Calculated properties

crystal; symmetry; measured; functional; result
ZrTiS₄Br₃Cl; P1, triclinic; -; vdW-DF-C09; hole conductivity effective mass (directional harmonic mean) 1.474 m_e
YAlO₃ (yttrium orthoaluminate); Imma, orthorhombic; YAlO3 (P63/mmc): volume = 12.34 Å³/atom (diffraction); SevenNet-0 (machine-learned potential); average volume per atom 10 A^3/atom